{"compound": "RbAuBr4", "space_group": "#15", "method": "r²SCAN+rVV10", "atomic volume [Å³/atom]": 32.6, "experimental value": "RbAuBr4 (P21/c): volume = 33.87 Å³/atom (diffraction)"}
{"compound": "Li3Cu4NiO8", "space_group": "C2/m", "method": "r2SCAN meta-GGA", "atomic volume [Å³/atom]": 9.0}
{"compound": "Y2CdO2Cl4", "space_group": "P21/m", "method": "r2SCAN meta-GGA", "atomic volume [Å³/atom]": 22.2}
{"compound": "BeP2O6", "space_group": "#5", "method": "PBE0", "atomic volume [Å³/atom]": 11.3, "experimental value": "BeP2O6 (P21/c): volume = 11.51 Å³/atom (diffraction)"}